crystal	space group	system	functional	remark	result	experiment
NbTeI	R3m	-	r²SCAN+rVV10	-	net magnetization 0.00 Bohr magnetons per atom	-
zinc diselenite	Pbcn	-	r²SCAN with independent particles and HSE06's gap, at long wavelengths	-	Δn(ω→0) in the IPA 0.084; independent-particle refractive index in the long-wavelength limit 1.98	-
InPd₄LiGe	P4/mmm	pair: In Li	PET-MAD, in a cluster expansion on structures that the potential relaxed and DFT didn't	or higher	temperature for complete loss of chemical long-range order from an MLIP cluster expansion (CE) 4000 K	-
Ta₃Te₂	I4/mmm	-	a sum over the Fermi surface (r²SCAN on LDA's structure, without spin-orbit coupling)	-	resistivity–mean free path product along the least favorable axis 63.9 10⁻¹⁶ Ω m²; transport spin polarisation P_t (negative for minority spin) 0.0 %	-
HgAl2Se4	Fd-3m	-	HSE06	-	volume per atom 22.9 Å3/atom	HgAl2Se4 (I-4): volume = 24.99 Å³/atom (diffraction)
In₃Li₂	P4/m	-	r²SCAN, from the optical spectrum	-	Drude plasma energy ħω_p 6.87 eV	-
TiS₂C₂N₂Cl₂	P1̄	-	r²SCAN+D4	without LO-TO splitting	highest phonon wavenumber at q = 0 (without LO–TO splitting) 2146 cm^-1	-
LiBeP	P4/nmm	-	r²SCAN, averaged at 300 K	-	average effective mass of holes 0.39 mₑ	-
niobium pentoxide	Pmmn	treated as non-magnetic	r²SCAN+rVV10	-	density 4.53 g cm⁻³; cohesive energy per atom 6.87 eV atom⁻¹	Nb2O5 (phase not stated): density = 4.55 g/cm³, cohesive energy = 6.85 eV per atom (atomization enthalpy at 298 K, from measured heats, thermochemical cycle)
RbCdScTe3	R3m	-	r²SCAN, of the electrons alone, at long wavelengths	-	refraction index 2.619; optical birefringence 0.357	-
BI3	P63/mmc	-	r²SCAN+D4	-	conduction-band effective mass 2.18 mₑ	-
Pd₂CsAs₂	C2/m	-	GGA-PBEsol	-	ρ(300 K) for 8 nm × 8 nm wire 35.5 μΩ·cm	-
Ac₂CCl₂	R3̄m	-	HSE06	-	computed E_gap 1.05 eV	-
VLiCs₂O₄	Cmc2₁	-	G0W0 with spin-orbit coupling	-	computed E_gap 6.76 eV	band gap = 3.7 eV (orthorhombic Cmc21, powder, UV-vis-NIR diffuse reflectance)
Pt3In	I4/mmm	-	r²SCAN	-	net magnetization 0.00 Bohr magnetons per atom	-
In₅Ca₄N₄	I4/mmm	-	r²SCAN+rVV10	-	net magnetization 0.00 Bohr magnetons per atom	-
Pb₂BO₃F	P6₃/m	-	r²SCAN	-	ε_s 18.6	-
Bi12SiO20	I23	-	r²SCAN	-	density 9.08 g cm⁻³; E_hull (compound itself excluded from the hull) -13 meV/atom; cohesive energy per atom 4.16 eV atom⁻¹	density = 9.3 g/cm³ (sillenite)
Tb4Sb3	I-43d	-	r²SCAN	-	density 8.50 g cm⁻³; E_hull (compound itself excluded from the hull) 38 meV/atom; N(E_F) 0.98 per eV per atom	-
Y3ZnC	Cmcm	wavelength: 532, thickness: 10	GGA-PBEsol	-	lowest principal plasma energy 1.70 eV; plasma frequency anisotropy ω_p,mid/ω_p,max along the principal axes 0.73; reflectivity at 532 nm 43 %; Q_LSP (−ε′/ε″) at 532 nm 0.01; lightness L* 72; a* (redness/greenness) 2	-
nickel tungstate	P2/c	-	r²SCAN+rVV10	-	E_f -2.03 eV atom⁻¹	formation enthalpy = -1128.8 kJ/mol, or -1.9499 eV/atom (monoclinic, 298 K)
NbTaCCl₂	R3m	-	r²SCAN+rVV10	-	volume per atom 15.8 Å3/atom	-
IrRhSc₂	Fm3̄m	-	r²SCAN	-	density 9.66 g cm⁻³; E_hull (compound itself excluded from the hull) -6 meV/atom; cohesive energy per atom 6.27 eV atom⁻¹; N(E_F) 0.27 per eV per atom	-
Hg₂Sr₃Ba₃Si	P6̄2m	-	r²SCAN	-	volume per atom 39.7 Å3/atom	-